Crystal & Space group & System & Method & Remark & Result & measured \\
\hline
AgGaPtO$_4$ & No. 74 & Mn-for-Ag substitution, 1 out of 4 & DFT-HSE06 & - & computed widest band gap in the vicinity of the Fermi level 1.196 eV; computed gap between the highest occupied and lowest unoccupied levels 0.229 eV; net spin magnetization integrated over the cell 4 Bohr magnetons; largest on-site spin moment 4.537 Bohr magnetons & - \\
Na$_6$Ca$_3$Ge$_3$Se$_2$Br$_{16}$ & No. 1 & pair in the far arrangement & DFT-r2SCAN & - & pair interaction energy (negative = attractive) -0.114 eV & - \\
Hf$_4$ZrTi$_3$O$_4$ & No. 8 & - & DFT-PBEsol & - & enthalpy of formation -1.84 eV/atom & - \\
Sc$_3$Pd$_2$Cu (1 1 0) & No. 123 & t$_{film}$ = 9.2 Å & optB86b-vdW & doubtful: it includes the strain energy of another functional's geometry & surface energy 1.45 J/m² & - \\
RhCu5Al6 & Cmmm & (010) surface, 6.3 Å film & HISS & doubtful & E$_{vac}$ − E$_F$ 4.70 eV & - \\
Rb$_4$AuICl$_2$ & No. 10 & neutral vacancy on the Au sublattice, supercell size: 32 atoms & DFT-r2SCAN & - & computed widest band gap in the vicinity of the Fermi level 3.002 eV; computed gap between the highest occupied and lowest unoccupied levels 0.488 eV & - \\
CsRb$_4$F$_5$ (0 1 0) & No. 12 & t$_{film}$ = 4.0 Å & DFT-r2SCAN & - & ionization potential 5.81 eV & - \\
CoPdAu$_2$In & No. 156 & Mg-for-In substitution, 1 out of 6 & r2SCAN+rVV10 & - & average DOS within approximately ±0.4 eV of the Fermi level 0.457 states/eV per atom; net spin magnetization integrated over the cell 0.040 Bohr magnetons; largest on-site spin moment 2.142 Bohr magnetons & - \\
PbCdSnS3 & P3m1 & neutral Cd-on-Pb antisite, 24-atom cell & DFT-PBEsol & - & computed gap between the highest occupied and lowest unoccupied levels 0.091 eV & - \\
Ga$_7$P$_3$AsSb$_3$ & No. 8 & - & DFT-HSE06 & - & computed gap between the highest occupied and lowest unoccupied levels 0.077 eV & - \\
Nb$_4$VGe$_3$ (1 0 0) & No. 140 & t$_{film}$ = 10.0 Å & DFT-r2SCAN & - & E$_{vac}$ − E$_F$ 4.26 eV & - \\
Ga$_3$AlP$_2$As$_2$ & No. 38 & neutral As interstitial, supercell size: 32 atoms & AK13 & - & net spin magnetization integrated over the cell 1 Bohr magnetons; largest on-site spin moment 0.233 Bohr magnetons & - \\
NbW$_3$Se$_7$Te & No. 156 & - & r2SCAN+rVV10 & - & average DOS within approximately ±0.4 eV of the Fermi level 0.264 states/eV per atom & - \\
Co$_5$Sb$_4$ & No. 87 & - & DFT-PBEsol & - & magnetization M 0.21 μB per atom & - \\
InSnVBr6 & P312 & - & DFT (LDA) & - & largest on-site spin moment 2.417 Bohr magnetons & - \\
LaY$_4$Al$_2$ (11$\bar{2}$0) & No. 166 & t$_{film}$ = 8.0 Å & DFT (LDA) & - & E$_{vac}$ − E$_F$ 3.58 eV & - \\
Ag$_4$SnSe$_5$ & No. 87 & neutral vacancy on the Ag sublattice, supercell size: 40 atoms & DFT-r2SCAN & - & average DOS within approximately ±0.4 eV of the Fermi level 0.434 states/eV per atom & - \\
RhAu$_8$ (0 0 1) & No. 139 & t$_{film}$ = 4.1 Å & MACE-MPA-0 (machine-learned potential) & - & surface energy 1.01 J/m² & - \\
LiCuIn$_2$Se$_4$ & No. 121 & Cd-for-In substitution, 1 out of 8 & vdW-DF2 & doubtful: it includes the strain energy of another functional's geometry & substitution energy E$_{sub}$ 0.44 eV & - \\
beta-NaFeO2-type ZnGeN$_2$ & - & - & HISS & - & computed widest band gap in the vicinity of the Fermi level 4.081 eV; computed gap between the highest occupied and lowest unoccupied levels 4.081 eV & band gap = 3.42 eV (powder) \\
Mn7PdN2 & P4/mmm & - & HSE03 & - & largest on-site spin moment 4.197 Bohr magnetons & - \\
MgSb2F8 & - & sheet & DFT-r2SCAN & - & conduction band minimum below the vacuum level 1.18 eV & - \\
Cu2Mn2Ga2Se5S & P1 & - & DFT-PBEsol & not the ground state & magnetization M 0.83 μB per atom & - \\
Rh$_4$InSn$_6$ (0 0 1) & No. 121 & t$_{film}$ = 9.7 Å & DFT-r2SCAN & - & E$_{vac}$ − E$_F$ 4.70 eV & - \\
SnPt15Al8 & Cm & - & DFT-PBEsol & - & average DOS within approximately ±0.4 eV of the Fermi level 0.308 states/eV per atom & - \\
Pt$_2$CuAl$_2$ & No. 127 & Fe-for-Pt substitution, 1 out of 12 & DFT (LDA) & - & average DOS within approximately ±0.4 eV of the Fermi level 0.285 states/eV per atom & - \\
Pd$_4$Ag$_3$Cu & No. 12 & Hg-for-Ag substitution (next to 4 Ag and 8 Pd), 1 out of 12 & DFT-PBEsol & - & average DOS within approximately ±0.4 eV of the Fermi level 0.625 states/eV per atom & - \\
CuSnSb & No. 216 & - & DFT-PBEsol & - & enthalpy of formation 0.03 eV/atom & - \\
Pt$_2$PdAl & No. 69 & - & DFT-PBEsol & - & average DOS within approximately ±0.4 eV of the Fermi level 0.554 states/eV per atom & - \\
RbLiBr$_2$ (1 0 0) & No. 71 & t$_{film}$ = 8.5 Å & DFT-HSE06 & - & surface energy 0.20 J/m² & - \\
LaPt$_6$Ga$_4$ & No. 187 & Li-for-Ga substitution (9-fold site), 1 out of 12 & HISS & - & average DOS within approximately ±0.4 eV of the Fermi level 0.311 states/eV per atom & - \\
VRhNiZn & P4mm & - & DFT-PBEsol & - & θ$_D$ from elastic constants 416.9 K & - \\